Calculated properties

HSE06 run on perovskite LuLaO3 finished: calculated least direct gap = 6.39 eV [experiment: optical gap = 5.6 eV (at an unstated temperature, on a single crystal)]